{"compound": "Hf3Zr2C2N3", "space_group": "R3m", "system": "-1.6% biaxial strain in the (0001) plane", "method": "PW91", "volume [Å³/atom]": 12.1}
{"compound": "CdP2", "space_group": "Pa-3", "method": "PBE+D3(BJ)", "density of states within about 0.4 eV of the Fermi level [states/eV per atom]": 0.474}
{"compound": "HfV2H4", "space_group": "I41/a", "system": "-1% biaxial strain in the (001) plane", "method": "r2SCAN", "strain normal to the (001) plane [%]": 1.156}
{"compound": "Cs2Sn2Cl3Br3", "space_group": "Pmm2", "system": "-2.4% biaxial strain in the (001) plane", "method": "r2SCAN", "electron effective mass [m_e]": 0.20}
{"compound": "Ga2SeS", "space_group": "#187", "system": "-1.2% biaxial strain in the (0001) plane", "method": "rev-vdW-DF2", "volume [Å³/atom]": 23.0}
{"compound": "Nb2TiVO8", "space_group": "Cm", "system": "-2.4% biaxial strain in the (001) plane", "method": "PBEsol", "density of states within about 0.4 eV of the Fermi level [states/eV per atom]": 0.376, "spin polarisation near the Fermi level [%]": 63.99, "largest spin moment on one atom [μB]": 1.201, "energy relative to the unstrained cell [meV/atom]": 14.97, "mean in-plane stress, positive in tension [GPa]": -8.184}
{"compound": "Heusler MnNi2Ge", "method": "LDA", "density of states within about 0.2 eV of the Fermi level [states/eV per atom]": 0.638, "mean Fermi velocity [10⁵ m/s]": 4.144, "spin polarisation near the Fermi level [%]": -25.48, "largest spin moment on one atom [μB]": 3.498}
{"compound": "ScHO2", "space_group": "#36", "system": "at 2 GPa", "method": "CHGNet 0.3.0+D3(BJ) (machine-learned potential)", "remark": "without LO-TO splitting", "highest zone-center phonon [cm-1]": 2807}
{"compound": "Ni7Ge2Si2", "space_group": "#156", "system": "at 6 GPa", "method": "PBEsol", "change in volume [%]": -2.880}
{"compound": "WAsBr", "system": "sheet, -1% biaxial strain in its plane", "method": "PBEsol", "calculated band gap [eV]": 0.00}
{"compound": "tetragonal MgH2", "method": "r2SCAN", "lowest optical phonon at the zone centre (negative if imaginary) [cm⁻¹]": 196.8, "mean electronic relative permittivity": 3.631, "long-wavelength refractive index (mean over directions)": 1.905, "birefringence (extraordinary less ordinary index)": 0.008, "experiment": "refractive index 1.96 (at 589 nm, greatest principal value)"}
{"compound": "BaSrHf2O6", "space_group": "#38", "method": "PBEsol", "electron effective mass [m_e]": 0.46}
{"compound": "As2Se3", "system": "sheet, +0.8% biaxial strain in its plane", "method": "PBEsol", "ionization potential [eV]": 5.26}
{"compound": "NiO", "space_group": "#131", "method": "PET-OMat-S (machine-learned potential)", "shear modulus (Hill average) [GPa]": 33.15, "Young's modulus (Hill average) [GPa]": 92.23, "elastic constant C11 [GPa]": 266.5, "elastic constant C12 [GPa]": 54.79, "elastic constant C13 [GPa]": 75.57, "elastic constant C33 [GPa]": 339.9, "experiment": "NiO (Fm-3m): shear modulus 90.8 GPa (at 298 K, from the elastic constants), Young's modulus 231.9 GPa (single crystal, 298 K)"}
{"compound": "CdHfBr6", "space_group": "R3", "method": "PBE+D3(BJ)", "electron effective mass [m_e]": 0.97}
{"compound": "Pb2ZrTiO6", "space_group": "Pmm2", "system": "+1.5% biaxial strain in the (010) plane, other dimensions held", "method": "RPBE", "calculated smallest direct gap [eV]": 2.368}
{"compound": "Li2AgAl", "space_group": "F-43m", "method": "rev-vdW-DF2", "formation energy [eV/atom]": -0.26}
{"compound": "cubic PbZrO3", "space_group": "Pm-3m", "method": "TASK", "remark": "doubtful", "hole mass (harmonic mean over directions) [m_e]": 1.581}
{"compound": "SnMoS2Se2", "space_group": "#156", "method": "SCAN", "density of states within about 0.4 eV of the Fermi level [states/eV per atom]": 0.170}
{"compound": "Na3Mn4Ge4", "space_group": "I-43m", "method": "PBE", "lattice constant a [Å]": 7.576}
{"compound": "WCr2B3", "space_group": "C2/m", "method": "SevenNet-0 (machine-learned potential)", "formation energy [eV/atom]": -0.55}
{"compound": "CoNi3", "space_group": "#194", "method": "EAM (force field)", "energy relative to the Cmmm structure [meV/atom]": 10.34}
{"compound": "Mo", "space_group": "#229", "method": "PBEsol", "density of states within about 0.2 eV of the Fermi level [states/eV per atom]": 0.615, "mean Fermi velocity [10⁵ m/s]": 8.062, "Drude plasma energy (mean over directions) [eV]": 8.842, "resistivity times mean free path, ρλ (mean over directions) [10⁻¹⁶ Ω m²]": 5.862, "experiment": "plasma energy 7.46 eV (Drude fit by eye to infrared optical constants); Mo (Im-3m): product of resistivity and mean free path 7.7 10⁻¹⁶ Ω m² (film, 295 K, by Fuchs' model, Fuchs-Sondheimer fit of resistivity against thickness)"}
{"compound": "TiSi4C5", "space_group": "R3m", "method": "PBEsol", "calculated band gap [eV]": 0.90}
{"compound": "Pd3As", "space_group": "#82", "system": "+2% biaxial strain in the (001) plane", "method": "PBE+SOC", "calculated band gap [eV]": 0.00}
{"compound": "HfZrSe4", "space_group": "#65", "method": "WC", "remark": "doubtful: it includes the strain energy of another functional's geometry", "formation energy [eV/atom]": -1.20}
{"compound": "TlGaS2", "space_group": "#140", "method": "PBEsol", "hole mass (harmonic mean over directions) [m_e]": 0.606}
{"compound": "GeSn2Cu3O6", "space_group": "#25", "system": "at 6 GPa", "method": "PBE+D3(BJ)", "spin polarisation near the Fermi level [%]": -22.63}
{"compound": "WMoSb2", "space_group": "#187", "method": "PBE", "lattice constant a [Å]": 3.571, "lattice constant c [Å]": 7.255, "density [g/cm³]": 10.85, "mean distance to the nearest neighbour [Å]": 2.745}
{"compound": "alpha-SnO", "space_group": "#129", "system": "+1.5% biaxial strain in the (001) plane", "method": "PBE+D3(BJ)", "calculated smallest direct gap [eV]": 1.838, "experiment": "unstrained SnO (P4/nmm): smallest direct gap 2.5 eV"}
{"compound": "LuYNi4Si4", "space_group": "#12", "system": "+1.5% biaxial strain in the (001) plane, other dimensions held", "method": "PBE", "density of states within about 0.2 eV of the Fermi level [states/eV per atom]": 0.652, "energy relative to the unstrained cell [meV/atom]": 7.003, "mean in-plane stress, positive in tension [GPa]": 4.651}
{"compound": "HfW3Mo2N6", "space_group": "#164", "system": "at 8 GPa", "method": "PBEsol", "change in volume [%]": -2.051}